Simulation summary

With SCAN, we obtain for Au1 Co2 Sn2 in Pmma, No. 51 a magnetic moment of 0.25 μB per atom.
With PBEsol+SOC, we obtain for Cr2 Hf1 S8 Zr2 in C2/m, No. 12 a magnetic moment of 0.45 μB per atom.
With HISS, we obtain for Fe2WCSn in P4/mmm (+2% biaxial strain in the (001) plane, other dimensions held) a magnetic moment of 0.84 μB per atom.
Calculations on FeAl5 in P-62m with optB88-vdW yield a magnetic moment of 0.02 μB per atom.
With PBEsol, we obtain for Co4 Ni1 Pt2 Rh1 in P4/mmm, No. 123 a magnetic moment of 1.15 μB per atom.
With vdW-DF-cx, we obtain for Ge6 Ir4 Mn1 in I4̄2m, No. 121 (on the lattice of MnCo4Ge6) a magnetic moment of 0.39 μB per atom.
Calculations on Co3 Cu1 Ni4 in P4/mmm, No. 123 with r2SCAN yield a magnetic moment of 1.02 μB per atom.
With HSE06, we obtain for B2 NiMn a magnetic moment of 2.50 μB per atom.
With r2SCAN+D3(BJ), we obtain for Cl1 Fe1 O3 Sr2 in P4/nmm, No. 129 a magnetic moment of 0.70 μB per atom.
With HSE06, we obtain for Cu1 Hf5 Mn4 in P4/mmm, No. 123 (+1.2% uniaxial strain along [110]) a magnetic moment of 0.48 μB per atom.
With HSE06, we obtain for Mn2 Na2 Ni1 O6 in R3, No. 146 (on the lattice of NiAg2Mn2O6) a magnetic moment of 0.18 μB per atom.
With HISS, we obtain for Cr1 Mo1 Pt6 in P6̄m2, No. 187 a magnetic moment of 0.75 μB per atom.
With r2SCAN, we obtain for Mg1 O5 V2 in Cmcm, No. 63 (+2.4% uniaxial strain along [001], other dimensions held) a magnetic moment of 0.25 μB per atom.
With r2SCAN, we obtain for Fe3 Mn1 in P4/mmm, No. 123 a magnetic moment of 1.91 μB per atom.
With rVV10, we obtain for Fe1 Mn2 Nb1 in P4/mmm, No. 123 (on the lattice of NbRu2Fe) a magnetic moment of 1.27 μB per atom.
With TM, we obtain for Al1 Co2 Ga1 Hf2 Ir2 in P4̄m2, No. 115 a magnetic moment of 0.25 μB per atom.
With PBEsol, we obtain for Ge1 Mn2 Rh3 in P3̄m1, No. 164 (at 9 GPa) a magnetic moment of 1.49 μB per atom.
With r2SCAN+rVV10, we obtain for Mn1 Te2 in Cmce, No. 64 (+1.6% biaxial strain in the (001) plane) a magnetic moment of 1.06 μB per atom.
With PBEsol, we obtain for PdFe in Pm-3m (on the lattice of CoFe) a magnetic moment of 1.58 μB per atom. In the lab, unstrained PdFe (alloy, Fm-3m) shows a saturation moment per atom of 1.685 μB (magnetic induction).
With r2SCAN, we obtain for Ir2 Mn1 Ta1 in Pmmm, No. 47 (at 6 GPa) (remark: not the ground state) a magnetic moment of 0.10 μB per atom.
Calculations on TmIn3 in Pm-3m with LDA yield a magnetic moment of 0.29 μB per atom.
With r2SCAN+rVV10, we obtain for Co1 F6 Pt1 in P3̄1c, No. 163 a magnetic moment of 0.38 μB per atom.
Calculations on CsCl-type PuSe with BLYP yield a magnetic moment of 2.99 μB per atom.
With r2SCAN+rVV10, we obtain for Cr1 Sb2 in Pnn2, No. 34 a magnetic moment of 0.00 μB per atom. Experimentally, Cr1 Sb2 (I4/mcm) has a saturation moment per atom of 0.4 μB (saturation moment).
Calculations on CoCu in P-3m1 (at 10 GPa) with LDA yield a magnetic moment of 0.75 μB per atom.
With r2SCAN, we obtain for Fe6 Mn5 Ni1 in Immm, No. 71 (on the lattice of Fe6Pt5Ni) (remark: doubtful: the run may have ended in a false, metastable or unconverged electronic or spin state) a magnetic moment of 3.04 μB per atom.
Calculations on Fe2 Ge1 Mn4 Si1 in P4̄m2, No. 115 (-3.6% biaxial strain in the (001) plane, other dimensions held) with TM yield a magnetic moment of 0.51 μB per atom.
With LDA (VWN), we obtain for L12-ordered CoPt₃ (+1% uniaxial strain along [001], other dimensions held) a magnetic moment of 0.69 μB per atom. Experiment gives unstrained Co0.25Pt0.75 (Pm-3m) a saturation moment per atom of 0.61 μB.
Calculations on Co6 Nb1 Ti5 in Cmmm, No. 65 (at 8 GPa) with r2SCAN yield a magnetic moment of 0.54 μB per atom.
Calculations on Ni1 O1 in R3̄m, No. 166 (+0.75% uniaxial strain along [1-100]) with PBEsol+U yield a magnetic moment of 0.00 μB per atom.
Calculations on CoAgCu5 in R3m with r2SCAN yield a magnetic moment of 0.27 μB per atom.
With PBEsol, we obtain for B4 Co1 Fe2 Ni1 in Amm2, No. 38 (+0.5% biaxial strain in the (010) plane) a magnetic moment of 0.15 μB per atom.